DFT results

We ran DFT-PBEsol on KHCl$_2$ [I4/mcm] and found that its volume is 23.1 Å³/atom.
Experiment gives ZrN (Fm-3m) a volume of 11.99 Å³/atom (diffraction). We ran DFT-PBEsol on ZrN [P$\bar{6}$2m] and found that its volume is 12.9 Å³/atom.
We ran DFT (r2SCAN) on Sb3Se2 [R-3m] (-3.6% biaxial strain in the (0001) plane) and found that its volume is 27.9 Å³/atom.
We ran HSEsol on ordered Mg$_{0.25}$Cd$_{0.75}$S [P3m1] (uniaxial strain ∥ [0001]: +1.5%) and found that its volume is 24.2 Å³/atom.
When ordered Ga$_{0.25}$Al$_{0.75}$P$_{0.5}$As$_{0.5}$ [Amm2] (at 2 GPa) is calculated with PET-OMat-S (machine-learned potential), the volume is 21.6 Å³/atom.
We ran DFT-PBEsol on SnSc$_2$Mg [P4/mmm] and found that its volume is 21.6 Å³/atom.
When AgMgRbTe$_2$ [I$\bar{4}$m2] (uniaxial strain ∥ [001]: -1%) is calculated with mBEEF, the volume is 32.5 Å³/atom.
We ran DFT (r2SCAN) on Na4CuI5 [Immm] and found that its volume is 31.3 Å³/atom.
When Sn$_2$AuPd [P$\bar{3}$m1] is calculated with DFT-PBEsol, the volume is 20.9 Å³/atom.
When PtBa$_3$O$_4$ [I4/mmm] is calculated with AM05, the volume is 17.8 Å³/atom.
When GaTlLi$_2$Te$_4$ [I$\bar{4}$] is calculated with PET-OMat-S (machine-learned potential), the volume is 33.1 Å³/atom.
When VTa$_2$B$_4$ [Immm] is calculated with HISS, the volume is 9.6 Å³/atom.